Computed values

tetragonal Bi5 In1 Sr2 (I4/mmm, no. 139) (started as Fmmm) was studied in rVV10, where its atomic volume equals 32.9 Å^3/atom.

rhombohedral As3 Ga4 In1 N2 (R3m, no. 160) was studied in PET-MAD-S 1.6 (machine-learned potential), where its atomic volume equals 18.9 Å^3/atom.

monoclinic Hg1 Mg2 S4 Zn1 (Cm, no. 8) (-3% biaxial strain in the (010) plane) was studied in PET-OMat-S (machine-learned potential), where its atomic volume equals 22.5 Å^3/atom.

Within LDA, half-Heusler UPtSn is found to have an atomic volume of 23.1 Å^3/atom. As measured, it has a volume of 24.14 Å³/atom (diffraction).

tetragonal F4 Gd3 Se2 (I4/mmm, no. 139) was studied in r²SCAN, where its atomic volume equals 17.5 Å^3/atom.

Within GGA-PBEsol, cubic Co1 Mg1 Mn2 (F$\bar{4}$3m, no. 216) (remark: doubtful) is found to have an atomic volume of 12.4 Å^3/atom.

Within r2SCAN+D3(BJ), hexachlorobenzene (C$_{6}$Cl$_{6}$) (+1% biaxial strain in the (100) plane) is found to have an atomic volume of 18.5 Å^3/atom.

ZrCu4Zn (F-43m) was studied in GGA-PBEsol, where its atomic volume equals 13.3 Å^3/atom.

CuGaO2 (C2) (I-4 order) was studied in GGA-PBEsol, where its atomic volume equals 11.6 Å^3/atom. Measurements on CuGaO2 (R-3m) find a volume of 11.32 Å³/atom (diffraction).

SrHOBr (P63mc) was studied in GGA-PBEsol, where its atomic volume equals 19.6 Å^3/atom.

Cr8Al (I4/mmm) was studied in PET-OMat-S (machine-learned potential), where its atomic volume equals 11.8 Å^3/atom.

ScSbTe (P4/nmm) was studied in LDA, where its atomic volume equals 24.0 Å^3/atom.

Within r2SCAN+D3(BJ)-ATM, AgTeS2 (Pmn21) (at 4 GPa) is found to have an atomic volume of 21.8 Å^3/atom.

Within r²SCAN, tetragonal Ag4 Mo1 (I4/m, no. 87) is found to have an atomic volume of 17.4 Å^3/atom.

Within GGA-PBEsol, orthorhombic Ge2 La4 S1 Se1 (Cmmm, no. 65) (at 1 GPa) is found to have an atomic volume of 27.2 Å^3/atom.

Within MACE-MPA-0+D3(BJ) (machine-learned potential), orthorhombic Cd1 Li2 Se4 Si1 (Pmn2$_{1}$, no. 31) is found to have an atomic volume of 23.3 Å^3/atom.